ordered Mg<sub>0.25</sub>Zn<sub>0.75</sub>Se [No. 25]
functional: TM
computed smallest valence-to-conduction band gap at the same k-point: 1.795 eV

In3Ga2AsSb4 [R3m], -2.25% uniaxial strain along [0001], other dimensions held
functional: HSE06
computed smallest valence-to-conduction band gap at the same k-point: 0.269 eV
elastic strain energy: 5.272 meV per atom
uniaxial stress (tension positive): -2.479 GPa

AlBN<sub>2</sub> [No. 115], pressurized to 4 GPa
functional: DD-RSH-CAM
computed smallest valence-to-conduction band gap at the same k-point: 5.323 eV

stannite Cu<sub>2</sub>ZnSiTe<sub>4</sub>
functional: DD-RSH-CAM
computed smallest valence-to-conduction band gap at the same k-point: 1.276 eV
measured: band gap 1.47 eV (tetragonal)

PbO2 [Pnnm], at 3 GPa
functional: HSE06
computed smallest valence-to-conduction band gap at the same k-point: 0.651 eV

H3BOF4 [P-1], at 4.5 GPa
functional: r²SCAN+D3(BJ)
computed smallest valence-to-conduction band gap at the same k-point: 9.380 eV

ZrTiSnS<sub>6</sub> [No. 156], ε = +2% along [11-20], all other strain components zero
functional: TPSSh
computed smallest valence-to-conduction band gap at the same k-point: 1.105 eV

Ca2SnTe3 [Immm]
functional: TASK
computed smallest valence-to-conduction band gap at the same k-point: 1.748 eV

N<sub>2</sub>SeS<sub>2</sub>O<sub>2</sub> [No. 15]
functional: HSE06+D3(BJ)
computed smallest valence-to-conduction band gap at the same k-point: 2.576 eV

LiHfIrSn [No. 216]
functional: B3PW91
computed smallest valence-to-conduction band gap at the same k-point: 3.302 eV

RbLiZnS2 [C2/c]
functional: rVV10
computed smallest valence-to-conduction band gap at the same k-point: 2.545 eV

Zn<sub>3</sub>Zr<sub>2</sub>TiN<sub>6</sub> [No. 12]
functional: HSE06
computed smallest valence-to-conduction band gap at the same k-point: 2.400 eV

LaNbO4 [I41/a]
functional: HISS
computed smallest valence-to-conduction band gap at the same k-point: 6.812 eV
measured: LaNbO4 (C2/c): optical gap 4.35 eV (from a fit that allows for excitons, at an unstated temperature, by diffuse reflectance, on a powder)

MgTeO<sub>4</sub> [No. 82]
functional: HSEsol
computed smallest valence-to-conduction band gap at the same k-point: 5.093 eV

GeZr<sub>4</sub>S<sub>3</sub>Se<sub>7</sub> [No. 156], with the lattice vectors of HfZr<sub>4</sub>S<sub>3</sub>Se<sub>7</sub>
functional: HSE06+D3(BJ)
computed smallest valence-to-conduction band gap at the same k-point: 1.218 eV

BaBiAsO6 [P312]
functional: DD-r²SCANH
computed smallest valence-to-conduction band gap at the same k-point: 4.345 eV